Simulation summary

RPBE predicts that HfBr(0001) surface (R-3m) has a H adsorption energy (RPBE) of 0.263 eV, a RPBE adsorption energy of CO of -0.01 eV and a ΔE_H* − ΔE_CO* from RPBE of 0.27 eV.
r2SCAN predicts that a neutral gold vacancy (VAu) in La2AuSi3 (Fmmm) (Au-rich limit) has an E_f of 1.78 eV.
r²SCAN+rVV10 gives Sr2HfS4 (Pbam) a heat of formation of -2.20 eV atom⁻¹.
r2SCAN predicts that Zr2Mn3Ir(02-21) surface (R-3m) has a work function φ of 4.07 eV.
r2SCAN gives Ba2AlGe2 (C2/m) a heat of formation of -0.60 eV atom⁻¹.
r²SCAN+D4 gives tetraarsenic tetraselenide (P2_1/c) a mean atomic volume of 27.3 Å³/atom. Measurements on it find a volume of 26.63 Å³/atom (diffraction).
r2SCAN predicts that Nd4InSe3 (I4/mmm) has a mean atomic volume of 28.2 Å³/atom.
r²SCAN+U predicts that TiVO4 (C2221) has a ρ of 4.01 g/cm^3 and an E_hull (compound itself excluded from the hull) of 30 meV atom⁻¹.
r2SCAN predicts that Ca4AuCd3 (Pmm2) has a net spin moment of 0.00 μB/atom.
PET-MAD, in a cluster expansion on structures that the potential relaxed and DFT didn't predicts that Cu2HgSiS4 (Pmn21) (pair: Cu Hg) has a disordering temperature from a cluster expansion fitted to a machine-learning potential of 1150 K, a temperature of complete disorder from a cluster expansion fitted to a machine-learned potential of 3610 K, a cluster-expansion antisite content at 1000 K based on a machine-learning force field of 17.6 % and an ordering energy from an MLIP-based cluster expansion of 25 meV atom⁻¹.
r2SCAN gives Mn2TeO6 (P4_2/mnm) a ρ of 5.69 g/cm^3, an E_hull (compound itself excluded from the hull) of 48 meV atom⁻¹ and a cohesive energy per atom of 4.52 eV atom⁻¹. Experimentally, it has a density of 5.69 g/cm³ (trirutile, powder, 293 K, pycnometry).
r2SCAN predicts that M-erbium tantalate has a G of 80 GPa and a modulus of elasticity of 209 GPa.
HSE06 gives BaNdGaO4 (P2_12_12_1) (remark: 4f levels left out) a calculated minimum direct band gap of 5.53 eV and a calculated band gap including spin-orbit coupling of 5.49 eV.
r2SCAN predicts that HfAl2Ge (I4/mmm) has a net spin moment of 0.00 μB/atom.
r2SCAN gives SrCaMgTeO6(1 0 0) surface (Pc) a γ_surf of 1.44 J/m^2.
r2SCAN predicts that YNbO2(SeO3)2 (Cmce) has a net spin moment of 0.00 μB/atom.
r2SCAN gives Zr4Al2S(0001) surface (R-3m) a ΔE_ads of undissociated H2 at the r²SCAN level of -0.15 eV.
r²SCAN+rVV10 gives rock-salt ScN (Fm-3m) (no spin) a ρ of 4.33 g/cm^3 and a cohesive energy per atom of 6.76 eV atom⁻¹. When ScN (cubic, Fm-3m) is measured, the density is 4.21 g/cm³ (theoretical density). When ScN (rock-salt, Fm-3m) is measured, the cohesive energy is 6.7 eV per atom.
r2SCAN predicts that Mn2CoAl2B2(1 3 1) surface (Cmmm) has a work function φ of 4.54 eV.
r2SCAN predicts that Ca2Ge3O8(3 1 -1) surface (C2/m) has a γ_surf of 0.82 J/m^2.
r2SCAN gives the (21-30) surface of RaIn2P2 (P63/mmc) a γ_surf of 0.64 J/m^2.
r2SCAN predicts that tetragonal pentatantalum trisilicide has a ⟨γ⟩_Wulff of 2.54 J/m^2, a dominant facet family's share of the equilibrium crystal shape (ECS) area of 45 %, a flatness of the equilibrium crystal shape of 1, a crystal elongation from the Wulff construction of 1.01, a sphericity Ψ of the equilibrium particle shape of 0.96 and an E_form (5 nm NP) of -0.355 eV atom⁻¹.
r²SCAN+rVV10 predicts that a (0 1 0)-oriented surface of stibioclaudetite (SbAsO3) has a γ_surf of 0.20 J/m^2.
r²SCAN+rVV10 predicts that Cu2Hg3S4 (C2/c) has a ρ of 7.55 g/cm^3, an E_hull (compound itself excluded from the hull) of 49 meV atom⁻¹ and a cohesive energy per atom of 2.73 eV atom⁻¹.